With r2SCAN meta-GGA, we obtain for Cu2LaSb2 [Cmme] a density of states within about 0.4 eV of the Fermi level of 0.268 states/eV per atom.

Calculations on a neutral Ni vacancy (11-fold site) in Ta2Ni5 [C2/c] (28-atom cell) with rVV10 yield a density of states within about 0.4 eV of the Fermi level of 0.866 states/eV per atom.

Calculations on a neutral Rb-site vacancy (next to 4 Cu, 4 S and 1 Te) in Cu2Rb2STe [Amm2] (36-atom cell) with r2SCAN+D4 yield a calculated widest gap near the Fermi level of 1.733 eV and a calculated gap between filled and empty levels of 0.000 eV.

With DFT (PBEsol), we obtain for a neutral Nb vacancy in BiNbO4 [I41/a] (24-atom cell, from the pure elements) (remark: doubtful) a formation energy of 13.4 eV.

With DFT (PBEsol), we obtain for the (100) surface of MgH2OCl2 [Pnma] (8.8 Å film) a calculated smallest direct gap of 5.041 eV.

Measurements on InSe (layered, R3m) find an electron affinity of 4.45 eV (few layers). With DFT-LDA, we obtain for a free-standing 2D crystal of epsilon-indium(II) selenide (2 layers) an electron affinity of 4.8 eV.

With r2SCAN meta-GGA, we obtain for NiPt2Ti3Si3 [P3m1] a mean electron effective mass of 1.93 m_e.

Calculations on the (110) surface of GaCo4Sc5 [P4/mmm] (8.8 Å film) with HSE06 hybrid DFT (remark: doubtful: it includes the strain energy of another functional's geometry) yield a surface energy of 1.8 J/m2.

Calculations on Ta substituting for Ti in Hf4TiC5 [I4/m] (1 in 4) with PET-OMat-S (machine-learned potential) yield a substitution energy of -0.3 eV.

With HISS, we obtain for the (110) surface of Hf2Zr3N5 [I4/mmm] (9.1 Å film) (remark: doubtful: it includes the strain energy of another functional's geometry) a surface energy of 1.7 J/m2.

With MVS, we obtain for the (100) surface of neodymium oxide bromide [P4/nmm] (4.0 Å film) an electron affinity of 4.3 eV.

Calculations on bismuth metasilicate [Cmc2_1] with HSE06 hybrid DFT yield a calculated band gap of 4.0 eV.